{"formula": "TiSi", "sg": "Pnma", "case": "(101) surface, outer planes as cut: Si/Si/TiSi/Ti at depths of 0.0/0.8/1.2/2.2 Å, axes: 6.5 × 3.6 × 5.0 Å", "xc": "rev-vdW-DF2", "remark": "not checked against measurements", "vacuum work function [eV]": 5.12}
{"formula": "IrSi(102)", "sg": "Pnma, orthorhombic", "case": "outer planes as cut: Si/Ir/Si/Ir at depths of 0.0/0.1/0.4/1.0 Å, axes: 5.6 × 3.3 × 6.3 Å", "xc": "optB88-vdW//rev-vdW-DF2", "remark": "not checked against measurements", "vacuum work function [eV]": 5.22, "experimental value": "IrSi (Pnma): work function 5.08 eV (photoemission in UHV)"}
{"formula": "MoSi₂(001)", "sg": "I4/mmm, tetragonal", "case": "outer planes as cut: Si/Si/Mo/Si at depths of 0.0/1.3/2.6/3.9 Å, axes: 3.2 × 3.2 × 7.9 Å", "xc": "RPBE//rev-vdW-DF2", "remark": "not checked against measurements", "vacuum work function [eV]": 5.11, "experimental value": "MoSi2 (I4/mmm): work function 4.5 eV (approximate mid-value of reported values)"}
{"formula": "Ta", "sg": "Im-3m", "case": "(6 5 -1) surface, unreconstructed, vicinal to (110)", "xc": "RPBE on rescaled PBEsol geometries", "remark": "not checked against measurements", "vacuum work function [eV]": 4.32}
{"formula": "NTi(221)", "sg": "Fm-3m, cubic", "case": "unreconstructed stepped surface with N-terminated (111) terraces, edge termination favoured by PBEsol at midpoint chemical potentials, minimum coordination number 3 (on N), N-deficient by 0.67 atoms per period vs. bulk and terraces", "xc": "RPBE on rescaled PBEsol geometries", "remark": "not checked against measurements", "vacuum work function [eV]": 4.68, "experimental value": "NTi (Fm-3m): work function 4.7 eV"}
{"formula": "RuSi(100)", "sg": "Pm-3m, cubic", "case": "outer planes as cut: Ru/Si/Ru/Si at depths of 0.0/1.5/2.9/4.4 Å", "xc": "r²SCAN+rVV10//rev-vdW-DF2", "remark": "not checked against measurements", "vacuum work function [eV]": 4.34}
{"formula": "CuAl", "sg": "C2/m", "case": "(100) surface, outer planes as cut: Cu/Al/Al/Cu at depths of 0.0/0.9/1.2/1.3 Å, axes: 12.1 × 4.1 × 6.9 Å", "xc": "RPBE//rev-vdW-DF2", "remark": "not checked against measurements", "vacuum work function [eV]": 4.10}
{"formula": "Al", "sg": "Fm-3m", "case": "(465) surface, unreconstructed, vicinal to (111)", "xc": "RPBE on rescaled PBEsol geometries", "remark": "not checked against measurements", "vacuum work function [eV]": 4.04, "experimental value": "Al (Fm-3m): work function 4.28 eV (clean metal electrode)"}
{"formula": "CoSi₂(221)", "case": "fluorite structure, unreconstructed, stoichiometric, vicinal to (111), terraces terminated by a complete Si-Co-Si trilayer, most stable edge termination in PBEsol at mid-range chemical potentials, lowest-coordinated atom 6-fold Co", "xc": "LDA on rescaled PBEsol geometries", "remark": "not checked against measurements", "vacuum work function [eV]": 5.17}
{"formula": "Al₃Sc(112)", "case": "L12 structure, unreconstructed, vicinal to (111), lowest-energy edge termination in PBEsol at midway chemical potentials, whose least coordinated atom is Sc with 7 neighbours, with 0.33 more Sc atoms per period than the crystal and its terraces would have", "xc": "r²SCAN+rVV10 on rescaled PBEsol geometries", "remark": "not checked against measurements", "vacuum work function [eV]": 3.95}
{"formula": "CoSi(110)", "sg": "P2₁3, cubic", "case": "outer planes as cut: CoSi/Co/Co/CoSi at depths of 0.0/0.7/0.9/1.6 Å", "xc": "optB88-vdW//rev-vdW-DF2", "remark": "not checked against measurements", "vacuum work function [eV]": 4.81, "experimental value": "CoSi (P213): work function 4.87 eV (polycrystal)"}
{"formula": "Al₂Cu(110)", "sg": "I4/mcm, tetragonal", "case": "outer planes as cut: Al2/Al/Cu2/Al at depths of 0.0/1.4/2.1/2.9 Å, axes: 6.0 × 6.0 × 4.9 Å", "xc": "r²SCAN+rVV10//rev-vdW-DF2", "remark": "not checked against measurements", "vacuum work function [eV]": 4.48}